First-principles data

InGa3S4 [P3m1], neutral S vacancy (site 3 of 4), 32-atom cell / HSE / theoretical widest DOS gap near the Fermi level E_F 0.941 eV / theoretical energy gap between occupied and unoccupied states 0.941 eV
Al3PAs2 [P3m1], Te substituting for P, under +1.2% of biaxial strain in the (0001) plane ({111} on the underlying cubic axes), 1 in 4 / PBE0 / theoretical widest DOS gap near the Fermi level E_F 1.486 eV / theoretical energy gap between occupied and unoccupied states 0.000 eV
SrBa₅O₆ [C2/m] / HSE / theoretical widest DOS gap near the Fermi level E_F 3.453 eV / theoretical energy gap between occupied and unoccupied states 3.453 eV
β-Si₃N₄ / HSE06@PBE / theoretical widest DOS gap near the Fermi level E_F 5.719 eV / theoretical energy gap between occupied and unoccupied states 5.719 eV; vs measured: Si3N4 (amorphous): band gap = 5.0 eV (approximate value)
ordered W₀.₅Mo₀.₅Se₂ [C2/m] / PBE+D3(BJ) / theoretical widest DOS gap near the Fermi level E_F 0.808 eV / theoretical energy gap between occupied and unoccupied states 0.808 eV; vs measured: W0.5Mo0.5Se2 (monolayer, P63/mmc): optical gap = 1.57 eV (monolayer, 300 K, photoluminescence)
ordered Ge₀.₄Si₀.₆O₂ [C2], neutral Ge vacancy (V_Ge), supercell of 30 atoms / PBE0@PBE / theoretical widest DOS gap near the Fermi level E_F 6.025 eV / theoretical energy gap between occupied and unoccupied states 6.025 eV
ordered Mg₀.₇₅Zn₀.₂₅O [R3̄m], neutral O vacancy (V_O) (next to 3 Mg and 3 Zn), supercell of 32 atoms / HSE06+D3(BJ) / theoretical widest DOS gap near the Fermi level E_F 2.976 eV / theoretical energy gap between occupied and unoccupied states 2.976 eV
Ga₃InCu₄O₈ [P2/m], substitutional Pd impurity at the Cu site (Pd_Cu) (site 2 of 2), 12.5% Pd doping / HSE / theoretical widest DOS gap near the Fermi level E_F 1.140 eV / theoretical energy gap between occupied and unoccupied states 1.140 eV / total magnetic moment per cell 1 μB / maximum local spin moment 0.430 μB
GeBiSbSe₄ [R3m], substitutional Pb impurity at the Bi site (Pb_Bi), 1 out of 4 / GGA-PBEsol / theoretical widest DOS gap near the Fermi level E_F 0.290 eV / theoretical energy gap between occupied and unoccupied states 0.000 eV
Hf₃S₄Se₂, neutral S vacancy (V_S) (site 2 of 2) in a sheet, supercell of 27 atoms / HSE / theoretical widest DOS gap near the Fermi level E_F 1.404 eV / theoretical energy gap between occupied and unoccupied states 0.192 eV
InGaN2 [R-3m] / HSE06+D3(BJ)-ATM / theoretical widest DOS gap near the Fermi level E_F 1.567 eV / theoretical energy gap between occupied and unoccupied states 1.567 eV; vs measured: In0.5Ga0.5N (alloy, wurtzite, P63mc): band gap = 1.75 eV (film, 295 K, optical absorption)
Ga₃InSe₃S [P3m1], neutral Se-on-S antisite defect (Se_S), supercell of 32 atoms / r2SCAN+D3(BJ) / theoretical widest DOS gap near the Fermi level E_F 1.157 eV / theoretical energy gap between occupied and unoccupied states 1.157 eV
Hf₂LaKO₆ [I4̄2m] / HSE06@PBE (remark: doubtful) / theoretical widest DOS gap near the Fermi level E_F 6.012 eV / theoretical energy gap between occupied and unoccupied states 6.012 eV
GaIn₃Se₃S [P3m1], substitutional Cd impurity at the Ga site (Cd_Ga), 1 in every 4, with -1.6% equibiaxial strain parallel to (0001) in the ordered crystal's frame / PBE+D3(BJ) (remark: doubtful: the moment doesn't fit the electron count, so bands are partly filled on this k-mesh) / theoretical widest DOS gap near the Fermi level E_F 0.684 eV / theoretical energy gap between occupied and unoccupied states 0.000 eV
AlGaInSb₃ [P1] / r²SCAN / theoretical widest DOS gap near the Fermi level E_F 0.550 eV / theoretical energy gap between occupied and unoccupied states 0.550 eV
Zn₂HgS₃ [P3m1] / vdW-DF2 / theoretical widest DOS gap near the Fermi level E_F 0.370 eV / theoretical energy gap between occupied and unoccupied states 0.370 eV
CeLaCl₆ [P6̄] / SCAN / theoretical widest DOS gap near the Fermi level E_F 2.353 eV / theoretical energy gap between occupied and unoccupied states 0.941 eV
ordered Mg₀.₅Hg₀.₅S [P4̄m2], neutral Mg interstitial (Mgᵢ), supercell of 32 atoms / HSEsol / theoretical widest DOS gap near the Fermi level E_F 1.062 eV / theoretical energy gap between occupied and unoccupied states 0.811 eV
Al₂GaN₃ [P3m1] / GGA-PBEsol / theoretical widest DOS gap near the Fermi level E_F 3.086 eV / theoretical energy gap between occupied and unoccupied states 3.086 eV; vs measured: Al2GaN3 (alloy, P63mc): band gap = 4.87 eV (film, optical transmittance and reflectance)
HfGeO₄ [I4₁/a], neutral Hf-on-Ge antisite defect (Hf_Ge), supercell of 24 atoms / HSE06@PBE / theoretical widest DOS gap near the Fermi level E_F 6.139 eV / theoretical energy gap between occupied and unoccupied states 6.139 eV
GaInCu₂O₄ [P3̄m1], substitutional Pb impurity at the Ga site (Pb_Ga), 1 out of 4 / PBE0 / theoretical widest DOS gap near the Fermi level E_F 0.461 eV / theoretical energy gap between occupied and unoccupied states 0.000 eV
t-ZrO₂ / PBE0 / theoretical widest DOS gap near the Fermi level E_F 6.446 eV / theoretical energy gap between occupied and unoccupied states 6.446 eV; vs measured: band gap = 5.8 eV (tetragonal)
GeSe, substitutional Sb impurity at the Se site (Sb_Se) in a sheet, 1 out of 18 / HSE / theoretical widest DOS gap near the Fermi level E_F 1.038 eV / theoretical energy gap between occupied and unoccupied states 0.000 eV / total magnetic moment per cell 1 μB / maximum local spin moment 0.094 μB
AlGa₂N₃ [Immm] / PBEsol+D3(BJ) / theoretical widest DOS gap near the Fermi level E_F 1.290 eV / theoretical energy gap between occupied and unoccupied states 1.290 eV; vs measured: AlGa2N3 (alloy, P63mc): band gap = 4.09 eV (film, photoluminescence peak)